DFT results

Crystal  Symmetry  Case  Theory  Remark  Calculated bandgap [eV]  lab value
Ni₇Cu₂  P3̄1m  -  DFT-r2SCAN  -  0.00  -
L12 Pt₃Ag  Pm3̄m  +0.75% axial strain in the [111] direction  DFT-r2SCAN  -  0.00  -
chalcopyrite cadmium silicon diarsenide  -  -2% axial strain in the [001] direction  TASK  -  1.76  unstrained CdSiAs2 (I-42d): band gap = 1.6 eV
Au₈Ag₃  C2/m  +3% equibiaxial strain in (001), other strain components zero  vdW-DF-cx  -  0.00  -
BeCd2SSe2  Cm  -  DFT-PBEsol  -  1.25  -
Sr4AuZn3  Pmm2  -3% biaxial strain in the (001) plane  r2SCAN+D4+SOC  -  0.00  -
Sr2LuFeO6  Fm-3m  +2% biaxial strain in the (001) plane  DFT-r2SCAN  not the ground state  0.68  -
CoRu₂Cu  P4/mmm  -  DFT (LDA)  -  0.00  -
SrPb₂Te₃  P3̄m1  with the lattice vectors of SrCa₂Te₃  HSE12s  -  1.60  -
KUF6  R-3  -  DFT-HSE06  -  4.34  -
Fe3Al  Fm-3m  +1% biaxial strain in the (111) plane  DFT (LDA)  -  0.00  unstrained Fe3Al (Fm-3m): band gap = 0 eV (metallic, no gap)
Bi₂TeO₆  Cmce  -  DFT-HSE06  -  2.78  -
Cr3Au  Pm-3n  on the lattice of V3Au  DFT-HSE06  -  0.00  -
rhombohedral antimony tritelluride  -  -  HSE06+D3  -  0.38  band gap = 0.3 eV (rhombohedral)
MoSiO₂  P3m1  under 1 GPa  DFT-HSE06  -  0.00  -
Cu2HfP2  P-3m1  -1.5% biaxial strain in the (0001) plane  optB88-vdW  -  0.00  -